Simulation summary

Y2SnS (I41/amd) by HSE -> single-crystal elastic constant C33 172.5 GPa, single-crystal elastic constant C44 27.28 GPa, highest phonon frequency at q = 0 for the cell used in the calculation 247.3 cm-1, polycrystalline Poisson's ratio ν (Hill average) 0.245, polycrystalline longitudinal sound velocity 4.861 km/s, polycrystalline shear wave velocity 2.824 km/s
tetragonal Mg2Y3Ag (P4/mmm, No. 123) by GGA-PBEsol -> single-crystal elastic constant C33 61.52 GPa, single-crystal elastic constant C44 34.63 GPa, polycrystalline Poisson's ratio ν (Hill average) 0.293, polycrystalline longitudinal sound velocity 4.246 km/s, polycrystalline shear wave velocity 2.298 km/s, θ_D from elastic constants 260.4 K
trigonal copper gallium ditelluride (P3m1, No. 156) by GGA-PBEsol -> single-crystal elastic constant C33 108.3 GPa, single-crystal elastic constant C44 17.39 GPa, polycrystalline Poisson's ratio ν (Hill average) 0.352, polycrystalline longitudinal sound velocity 3.587 km/s, polycrystalline shear wave velocity 1.714 km/s, θ_D from elastic constants 191.4 K [experiment: CuGaTe2 (I-42d): longitudinal speed of sound 3.817 km/s, transverse speed of sound 2.115 km/s (polycrystal, ultrasonic pulse-echo), Debye temperature 226.2 K (low-temperature limit, T to 0 K)]
tetragonal Zr5Zn (P4/mmm, No. 123) by HSE -> single-crystal elastic constant C33 116.3 GPa, single-crystal elastic constant C44 66.58 GPa, polycrystalline Poisson's ratio ν (Hill average) 0.303